Computed values

According to PET-MAD-S 1.6 (machine-learned potential), Cd3SbAs (Cmme, No. 67) has a lowest optical phonon at the zone centre (negative if imaginary) of -47.45 cm⁻¹.
At the r2SCAN meta-GGA level, Ta2N (P-3m1, No. 164) shows a density of states within about 0.2 eV of the Fermi level of 0.387 states/eV per atom and a mean Fermi velocity of 6.603 10⁵ m/s.
At the r2SCAN meta-GGA level, W3Mo2Si10 (Fmmm, No. 69) (remark: doubtful: it includes the strain energy of another functional's geometry) shows a formation energy of -0.37 eV per atom.
At the DFT (PBE) level, SnPbGe2 (Pmn21) (-2% biaxial strain in the (001) plane) shows a density of states within about 0.2 eV of the Fermi level of 0.121 states/eV per atom, an energy relative to the unstrained cell of 4.989 meV/atom and a mean in-plane stress, positive in tension of -1.321 GPa.
At the HSE06 hybrid DFT level, LiCrMn3O8 (P-1, No. 2) shows a largest spin moment on one atom of 2.968 μB.
According to DFT-LDA, LiBe2SiGe (P4/nmm, No. 129) (-1.5% biaxial strain in the (001) plane) has a volume of 13.2 Å³ per atom.
According to r2SCAN meta-GGA, InAlN2 (R3m) (on the lattice of InGaN2) has a mean distance to the nearest neighbour of 1.975 Å and a mean distance from the Al site to its 4 nearest neighbours of 1.984 Å.
According to HSE06@PBE, Ta2O5 (Cmmm) has a calculated smallest direct gap of 4.597 eV. Experimentally, Ta2O5 (Amm2) has a band gap of 4.0 eV (powder, diffuse reflectance).
According to DFT (PBEsol), Ti2NbCN2 (P-3m1) (-1.5% biaxial strain in the (0001) plane) has an energy relative to the unstrained cell of 7.539 meV/atom and a mean in-plane stress, positive in tension of -8.043 GPa.
At the rev-vdW-DF2 level, Ge4SSe3 (Pm) (-2.4% biaxial strain in the (001) plane, other dimensions held) shows a mean distance to the nearest neighbour of 2.529 Å, a shortest distance from S to its first shell of neighbours of 2.441 Å and a longest distance from S to its first shell of neighbours of 2.481 Å.
According to HSEsol, RbVNiO6 (Imma, No. 74) has a magnetic moment of 0.22 μB per atom.
According to DFT (PBEsol), a sheet of WMoS2Te2 (+3% biaxial strain in its plane) has an electron effective mass of 0.40 electron masses.
According to DFT-LDA, LaCu2Ge2 (I4/mmm, No. 139) (remark: doubtful: it includes the strain energy of another functional's geometry) has a formation energy of -0.58 eV per atom.
At the r2SCAN meta-GGA level, La5In3 (P6_3/mcm, No. 193) shows a formation energy of -0.49 eV per atom.
According to MACE-MPA-0 (machine-learned potential), HgPb2TeO6 (Fm-3m, No. 225) has a lowest optical phonon at the zone centre (negative if imaginary) of -211.1 cm⁻¹.
At the SevenNet-0 (machine-learned potential) level, high quartz (SiO2) (+1.2% biaxial strain in the (10-10) plane) shows an energy relative to the unstrained cell of 2.582 meV/atom and a mean in-plane stress, positive in tension of 2.459 GPa.
At the SevenNet-0 (machine-learned potential) level, beta-MnB (+3% biaxial strain in the (001) plane) shows a volume of 8.6 Å³ per atom. Measurements on unstrained MnB (Pnma) find a volume of 8.58 Å³/atom (diffraction).
At the DFT (PBEsol) level, InGaAlP3 (P3m1) shows an elastic constant C13 of 42.16 GPa, an elastic constant C33 of 156.6 GPa, an elastic constant C44 of 36.82 GPa, a Poisson's ratio (Hill average) of 0.272, a Vickers hardness (empirical estimate) of 6.338 GPa and a longitudinal speed of sound in a polycrystal of 5.908 km/s.
According to r2SCAN meta-GGA, LiMg6CrO8 (P4/mmm, No. 123) has a largest spin moment on one atom of 2.840 μB.
According to WC, Fe2Co2Pd3Ni (P2/m, No. 10) (+1.6% biaxial strain in the (001) plane, other dimensions held) has a magnetic moment of 1.43 μB per atom.
According to MACE-MPA-0 (machine-learned potential), CuZnO2 (P4/mmm, No. 123) (remark: without LO-TO splitting) has a highest zone-center phonon of 379 cm⁻¹.
At the HSE06@PBE level, SnGe2O6 (C222) shows a calculated smallest direct gap of 4.137 eV.
According to PBE+D2, Cd4ZnO5 (I4/mmm, No. 139) (remark: doubtful) has a density of states within about 0.2 eV of the Fermi level of 0.051 states/eV per atom.
According to vdW-DF-cx, LiYAgP2 (Pmmm) (-1% uniaxial strain along [010]) has a density of states within about 0.2 eV of the Fermi level of 0.460 states/eV per atom, an energy relative to the unstrained cell of 0.590 meV/atom and a uniaxial stress, positive in tension of -0.945 GPa.
At the DFT (PBE) level, VMnB4 (Pmmm, No. 47) (+2.4% biaxial strain in the (100) plane, other dimensions held) shows a mean distance to the nearest neighbour of 1.933 Å, a shortest distance from Mn to its first shell of neighbours of 2.317 Å and a longest distance from Mn to its first shell of neighbours of 2.334 Å.
At the DFT (PBE) level, NdNi9Si2 (I4_1/amd, No. 141) shows a lattice constant a of 9.807 Å and a lattice constant c of 6.199 Å.
At the r2SCAN meta-GGA level, BaV4Ag3O12 (Im-3, No. 204) shows a calculated gap between filled and empty bands at the mesh's k-points, which can be wider than the band gap (0 if under 0.1 eV) of 0.00 eV.
At the DFT (PBE) level, HfSi2O6 (C222, No. 21) (+4.5% shear strain between [001] and [100]) shows an energy relative to the unstrained cell of 2.225 meV/atom and a shear stress of 0.999 GPa.
According to DFT (PBE), GeSiO4 (C2, No. 5) (+3% biaxial strain in the (010) plane) has a calculated band gap of 3.53 eV.
According to PET-MAD-S 1.6 (machine-learned potential), Mo2NbCN2 (Pm, No. 6) (-1.2% biaxial strain in the (001) plane) has a volume of 11.0 Å³ per atom.
At the DFT (PBE) level, KF (Fm-3m, No. 225) shows a calculated smallest direct gap of 6.258 eV. Experiment gives it a band gap of 10.9 eV.
According to DFT (PBE), zinc blende AlP has a shear modulus (Hill average) of 47.19 GPa, a Young's modulus (Hill average) of 118.9 GPa, an elastic constant C11 of 125.3 GPa, an elastic constant C12 of 60.93 GPa and an elastic constant C44 of 60.99 GPa.